Within HSEsol, Bi₂I₄O₁₃ (P2₁2₁2₁, #19) is found to have an a of 5.686 Å, a unit-cell parameter b of 12.229 Å and a c of 16.692 Å. When Bi2I4O13 (P212121) is measured, a = 5.683, b = 12.394, c = 16.849 Å (163 K, diffraction, on the paper's own axes).

Within B3LYP, Bi₂Ge₃O₉ (P6₃/m, #176) is found to have an a of 7.135 Å and a c of 10.204 Å. As measured, Bi2Ge3O9 (P63/m) has a = 7.006, c = 9.786 Å (diffraction).

MgCu2-type V₂Zr was studied in PBE0, where its a equals 7.535 Å. When it is measured, a = 7.439 Å (C15).

Within PBE0, ZnHo₂BaO₅ (Pnma, #62) is found to have an a of 12.265 Å, a unit-cell parameter b of 5.676 Å and a c of 7.041 Å. Experimentally, ZnHo2BaO5 (Pnma) has a = 7.071, b = 12.342, c = 5.712 Å (orthorhombic green phase (BaY2CuO5 type), (Pbnm setting, x-ray powder Rietveld refinement, on the paper's own axes).

Within r²SCAN+U, K₂Mn(SO₄)₂·2H₂O (P1̄, #2) is found to have an a of 6.543 Å, a unit-cell parameter b of 7.312 Å, a c of 10.693 Å, an interaxial angle alpha of 72.76 degrees, a β angle of 74.07 degrees and a γ of 69.93 degrees.

Th₂S₃ (thorium sesquisulfide) (Pnma, #62) was studied in DFT (PBEsol), where its a equals 10.787 Å, its unit-cell parameter b equals 3.899 Å and its c equals 10.670 Å. As measured, it has a = 10.99, b = 3.96, c = 10.85 Å (diffraction, on the paper's own axes).

orthorhombic iodine was studied in revPBE+D3, where its a equals 7.148 Å, its unit-cell parameter b equals 4.482 Å and its c equals 9.638 Å. As measured, I (Cmce) has a = 4.78, c = 9.77 Å (on the paper's own axes).

InTi₂C (P6₃/mmc, #194) was studied in r²SCAN+rVV10, where its a equals 3.124 Å and its c equals 14.088 Å. In experiments on it, a = 3.13, c = 14.06 Å (MAX phase).

Within DFT (PBE), CeSi (cerium monosilicide) (Pnma, #62) is found to have an a of 8.182 Å, a unit-cell parameter b of 3.893 Å and a c of 5.858 Å. In the lab, it shows a = 8.3, b = 3.955, c = 5.952 Å (diffraction, on the paper's own axes).

Within DFT (r2SCAN), SnSr₂S₃F₂ (Pnma, #62) is found to have an a of 5.966 Å, a unit-cell parameter b of 18.902 Å and a c of 5.971 Å. In the lab, SnSr2S3F2 (Pnma) shows a = 5.936, b = 18.842, c = 5.949 Å (diffraction, on the paper's own axes).

In4Se3 (Pnnm) was studied in r²SCAN+rVV10, where its a equals 12.369 Å, its unit-cell parameter b equals 15.302 Å and its c equals 4.099 Å. Measurements on In4Se3 (Pnnm) find a = 15.297, b = 12.308, c = 4.081 Å (orthorhombic layered, X-ray diffraction, on the paper's own axes).

marcasite-type ruthenium diantimonide was studied in MS2, where its a equals 5.973 Å, its unit-cell parameter b equals 6.701 Å and its c equals 3.173 Å. Experiment gives it a = 5.951, b = 6.674, c = 3.179 Å (diffraction, on the paper's own axes).

α-gallium telluride was studied in revPBE+D3, where its a equals 16.883 Å, its unit-cell parameter b equals 4.087 Å, its c equals 10.249 Å and its β angle equals 102.00 degrees. In the lab, it shows a = 17.404, b = 4.077, c = 10.456 Å (on the paper's own axes).

CoSb₂O₆ (cobalt antimonate) (P4₂/mnm, #136) was studied in PBE+U, where its a equals 4.738 Å and its c equals 9.442 Å. In the lab, CoSb2O6 (P42/mnm) shows a = 4.65, c = 9.276 Å (trirutile).

Within vdW-DF3-opt2, RbSb (P2₁2₁2₁, #19) is found to have an a of 7.201 Å, a unit-cell parameter b of 7.264 Å and a c of 12.757 Å. In the lab, it shows a = 7.197, b = 7.315, c = 12.815 Å (diffraction, on the paper's own axes).

Within r²SCAN+D3, β-NaFeO2-type zinc germanium nitride is found to have an a of 5.429 Å, a unit-cell parameter b of 6.403 Å and a c of 5.171 Å. Experimentally, it has a = 6.44, b = 5.467, c = 5.191 Å (ordered orthorhombic, wurtzite-derived, Pna21 setting, x-ray diffraction, on the paper's own axes).